Calculations on tetragonal C4H8I4Sn in P-421c, tetragonal (at 3 GPa) with rVV10 yield a lowest ω_opt(Γ) (< 0 if imaginary) of -26.20 cm-1.

With DFT (PBEsol), we obtain for trigonal InCdCsCl6 in P312, trigonal a Hill-averaged shear modulus G_H of 6.15 GPa, an E_VRH of 16.43 GPa, a single-crystal elastic constant C11 of 31.28 GPa, a single-crystal elastic constant C12 of 16.35 GPa and a single-crystal elastic constant C13 of 11.51 GPa.

With GW (G₀W₀@r2SCAN), we obtain for monoclinic Al4PAsSb2 in Cm, monoclinic (-3% uniaxial deformation along [001]) a calculated minimum vertical band gap of 1.826 eV.

With DFT (PBEsol), we obtain for hexagonal In3LiRh2Y3 in P-62m, hexagonal a formation energy of -0.66 eV per atom.

With DFT (PBEsol), we obtain for cubic IrBa2N6 in Fm-3m, cubic a DOS within ~0.2 eV of E_F of 1.035 states/eV per atom.

With HSE06 hybrid DFT, we obtain for rhombohedral IrCo3Ag4Te8 in R-3m, rhombohedral (-3% biaxial (0001) strain at constant perpendicular cell length) a DOS within ~0.4 eV of E_F of 0.193 states/eV per atom, a ΔE vs. the undeformed cell of 21.36 meV per atom and a mean in-plane normal stress in the tension-positive convention of -4.594 GPa.

With r2SCAN meta-GGA, we obtain for tetragonal Ru4RhHf5 in P4/mmm, tetragonal a DOS within ~0.2 eV of E_F of 0.316 states/eV per atom.

Calculations on M'-type TaYO4 (shear strain of +2.4% between the [010] and [001] directions) with DFT (PBEsol) yield a calculated band gap of 4.03 eV. When TaYO4 (P2/c) is measured, the optical gap is 5.1 eV (at an unstated temperature, from absorption and luminescence, on a powder).

Calculations on rhombohedral MoHf4 in R-3m, rhombohedral with HSE06 hybrid DFT yield an average volume per atom of 20.8 Å³/atom.

Calculations on tetragonal Co2CrGe in P4/mmm, tetragonal (+1.6% biaxial (110) strain at constant perpendicular cell length) with OFR2 yield a DOS within ~0.2 eV of E_F of 0.452 states/eV per atom, a ⟨v_F⟩ of 2.626 10⁵ m/s, a near-E_F spin polarization of 93.59 % and a largest on-site spin moment of 2.226 Bohr magnetons.

With LAK, we obtain for orthorhombic SnClI in Pnma, orthorhombic (+1% uniaxial deformation along [010]) a calculated minimum vertical band gap of 2.906 eV.

Calculations on C2H7NS in Cc with rVV10 yield an average electron effective mass of 1.07 m0.

With SevenNet-0 (machine-learned potential), we obtain for trigonal GaNiCo8Nb2 in P3m1, trigonal a formation energy of -0.09 eV per atom.

With DFT (PBEsol), we obtain for hexagonal AlHf4C3 in P63/mmc, hexagonal (under biaxial strain of -0.5% in the (11-20) plane) a DOS within ~0.4 eV of E_F of 0.226 states/eV per atom, a ΔE vs. the undeformed cell of 1.065 meV per atom and a mean in-plane normal stress in the tension-positive convention of -2.023 GPa.

With TASK, we obtain for CsK3S2 in P-4m2 (on the lattice of CsRb3S2) an average electron effective mass of 0.47 m0.

With DFT (PBEsol), we obtain for triclinic InAl3Ti2N6 in P1, triclinic a strong-absorption onset (α = 10 μm⁻¹) of 0.481 eV, an optical reflectance for 589 nm light of 17.33 %, a n at 589 nm of 2.237, an extinction coefficient k at 589 nm of 0.588, a n at 193 nm of 1.665 and an extinction coefficient k at 193 nm of 1.783.

Calculations on orthorhombic SnCu2SiP4 in Aem2, orthorhombic with r2SCAN meta-GGA yield a crystal density of 4.283 g/cm^3, a mean NN distance of 2.276 Å, an a-axis length of 7.625 Å, a b-axis length of 7.481 Å and a unit-cell parameter c of 10.81 Å.

Calculations on tetragonal BiCu2Ba2Sb in P-4m2, tetragonal with SevenNet-0 (machine-learned potential) yield a formation energy of -0.47 eV per atom.

With DFT-LDA, we obtain for rhombohedral MgHg3STe3 in R3m, rhombohedral an average volume per atom of 30.2 Å³/atom.

With DFT-LDA, we obtain for tetragonal RuUSb2 in P4/nmm, tetragonal an average volume per atom of 20.6 Å³/atom.

With DFT (PBEsol), we obtain for orthorhombic Al12Ru3Fe in Amm2, orthorhombic (-2.25% biaxial (001) strain at constant perpendicular cell length) a ΔE vs. the undeformed cell of 15.65 meV per atom and a mean in-plane normal stress in the tension-positive convention of -6.893 GPa.

With HSE06 hybrid DFT, we obtain for trigonal W2Hf2SSe7 in P3m1, trigonal (remark: doubtful: it includes the strain energy of another functional's geometry) a formation energy of -0.86 eV per atom.

With r2SCAN meta-GGA, we obtain for orthorhombic Hf3SiC in Cmcm, orthorhombic (under biaxial strain of -1.6% in the (001) plane) an a-axis length of 3.365 Å, a b-axis length of 10.86 Å, a unit-cell parameter c of 8.754 Å, a crystal density of 11.95 g/cm^3, a mean NN distance of 2.349 Å and a shortest Hf–neighbor distance in the first coordination shell of 2.259 Å.

With SevenNet-0 (machine-learned potential), we obtain for orthorhombic YMgNO in Pca21, orthorhombic a formation energy of -2.11 eV per atom.

Calculations on trigonal Pd2Ir7 in P-31m, trigonal with r2SCAN meta-GGA yield a DOS within ~0.2 eV of E_F of 1.121 states/eV per atom.

With r2SCAN+D3(BJ), we obtain for Ga3AlSe2S2 in P3m1 (+2.4% uniaxial strain along [1-100], other dimensions held) an average electron effective mass of 0.49 m0.

With vdW-DF3-opt2, we obtain for trigonal Sn2GaAlBa2H2 in P3m1, trigonal (+2.25% uniaxial deformation along [0001]) a calculated minimum vertical band gap of 0.294 eV.

With CHGNet 0.3.0 (machine-learned potential), we obtain for IrWO4 in I41md (-0.8% uniaxial strain along [100]) an average volume per atom of 11.5 Å³/atom.

With DFT-LDA, we obtain for cubic AlCu in Pm-3m, cubic (remark: doubtful: it includes the strain energy of another functional's geometry) a formation energy of -0.16 eV per atom. In the lab, AlCu (η2, C2/m) shows a formation enthalpy of -39.9 kJ/mol, or -0.207 eV/atom.

Calculations on Ta2RuGe2 in P4/mbm (on the lattice of Hf2RuGe2) with BEEF-vdW yield a DOS within ~0.2 eV of E_F of 0.471 states/eV per atom.

Calculations on ScTaMoIr in F-43m with PET-OMat-S (machine-learned potential) yield a bulk elastic modulus of 196 GPa.

With HSE12, we obtain for orthorhombic Co2LaCaSi4 in Amm2, orthorhombic a calculated band gap of 0.00 eV.